First-principles data

Within r2SCAN meta-GGA, Al$_{6}$Ni$_{5}$ (Immm) is found to have a volume per atom of 13 A^3/atom. Within DFT-LDA, SnSiN2 (P-6m2) (remark: without LO-TO splitting) is found to have an ω$_{max}$(Γ) of 803 cm^-1. Within GW (G₀W₀@HSE06), SrTi3O7 (P21/m) (+2% uniaxial strain along [100]) is found to have a computed lowest direct bandgap of 5.077 eV. Within r2SCAN meta-GGA, Ag4C4N4Te3S (Pm) (+1.5% biaxial strain in the (001) plane) (remark: doubtful) is found to have an extinction coefficient κ (λ = 589 nm) of 0.043. Within MACE-MPA-0 (machine-learned potential), ordered Ga$_{0.5}$In$_{0.5}$P$_{0.5}$As$_{0.5}$ (Pmm2) is found to have a volume per atom of 25 A^3/atom. Within r2SCAN meta-GGA, SrBa$_{2}$O$_{3}$ (Immm) (Imm2 configuration) is found to have a relative energy vs. Immm ordering of -0.001 meV per atom. WCl$_{6}$ (R$\bar{3}$) (under 6 GPa pressure) was studied in rev-vdW-DF2, where its CBM effective mass equals 0.90 mₑ. SnZnCdMgS$_{4}$ (I$\bar{4}$) was studied in PET-OMat-S (machine-learned potential), where its ΔE$_{f}$ equals -0.7 eV atom⁻¹. IrGe (Pnma) was studied in rSCAN, where its density of states within about 0.2 eV of the Fermi energy equals 0.507 states/eV per atom. Ta$_{2}$Ti$_{2}$N$_{3}$ (I4/mmm) was studied in DFT (PBEsol), where its ΔE$_{f}$ equals -1.5 eV atom⁻¹. Si$_{4}$CN$_{3}$ (Cmmm) was studied in PET-MAD-S 1.6 (machine-learned potential), where its arithmetic mean of the Voigt and Reuss shear moduli equals 108.2 GPa, its Hill-averaged Young's modulus equals 278.6 GPa, its Poisson's ratio (Voigt–Reuss–Hill average) equals 0.288, its polycrystalline longitudinal sound velocity equals 9.715 km/s, its transverse acoustic velocity v$_{T}$ in polycrystalline form equals 5.302 km/s and its elastic-constant Debye temperature T$_{D}$ equals 847.2 K. Ni$_{3}$PdZr$_{2}$HfSb$_{4}$ (Pm) was studied in PBEsol+DMFT, where its maximum long-time d-shell magnetic moment in the paramagnetic phase equals 0.056 μ_B, its largest unscreened (instantaneous) d-shell local moment equals 0.978 μ_B and its quasiparticle mass enhancement factor m*/m$_{b}$ equals 1.118. In the lab, VS (Pnma) shows a = 5.854, b = 3.31, c = 5.825 Å (diffraction, on the paper's own axes). In the lab, unstrained VS (phase not stated) shows a density of 4.89 g/cm³ (specific gravity). MnP-type VS (+0.8% [100] uniaxial strain) was studied in r2SCAN meta-GGA, where its cell parameter a equals 5.895 angstrom, its cell parameter along the b axis equals 3.202 angstrom, its unit cell dimension c equals 5.743 angstrom, its density equals 5.086 g/cm3, its ⟨d$_{NN}$⟩ equals 2.327 angstrom and its minimum first-shell distance around V equals 2.327 angstrom. Within TPSSh, Cd$_{2}$Pb$_{5}$Se$_{2}$Te$_{5}$ (R3m) is found to have a computed lowest direct bandgap of 1.084 eV. Within r2SCAN meta-GGA, Ga$_{4}$Zr$_{3}$ (Immm) ((001) in-plane biaxial strain of +1%) is found to have a longest Zr bond length in the first coordination shell of 3.245 angstrom and an out-of-plane strain normal to (001) of -0.443 %. MnCo$_{4}$Fe (P6/mmm) was studied in HISS, where its computed VBM–CBM gap equals 0.0 eV. Within DFT (PBEsol), Li2ZnSiS2Te2 (C2) is found to have a bulk modulus K of 40 GPa. Within r2SCAN meta-GGA, Ga$_{2}$InMgBa (F222) is found to have a density of 5.442 g/cm3, a ⟨d$_{NN}$⟩ of 2.867 angstrom, a cell parameter a of 6.562 angstrom, a cell parameter along the b axis of 11.69 angstrom, a unit cell dimension c of 19.85 angstrom and a mean In-site bond distance (CN = 4) of 2.860 angstrom. Within r2SCAN meta-GGA, Ga$_{3}$LuC$_{3}$ (Cc) is found to have a density of 7.555 g/cm3, a ⟨d$_{NN}$⟩ of 2.051 angstrom, a cell parameter a of 8.535 angstrom, a cell parameter along the b axis of 9.144 angstrom, a unit cell dimension c of 6.236 angstrom and a β (conventional cell) of 130.6 °. TiWNiCu (Pm) was studied in SevenNet-0 (machine-learned potential) (remark: doubtful: it relaxed to a cell whose proportions differ from the given one's by over 8%), where its ΔE$_{f}$ equals -0.2 eV atom⁻¹. GaVO4 (I41/a) was studied in r2SCAN meta-GGA, where its CBM effective mass equals 1.92 mₑ. ordered Cs$_{0.5}$Rb$_{0.5}$O (C222$_{1}$) (C2-type order, 75% pairs of dissimilar atoms) was studied in HSE06 hybrid DFT, where its density equals 4.230 g/cm3 and its ⟨d$_{NN}$⟩ equals 2.186 angstrom. Within MS0, Sn$_{6}$Ge$_{5}$C (P3m1) (remark: doubtful: it includes the strain energy of another functional's geometry) is found to have a ΔE$_{f}$ of 0.4 eV atom⁻¹. Within DFT (PBEsol), Fe3Co2Pt4Ni3 (P2/m) is found to have a density of states within about 0.4 eV of the Fermi energy of 0.817 states/eV per atom, a spin polarization ratio near the Fermi energy of -38.65 % and a largest on-site spin moment of 2.991 μ_B.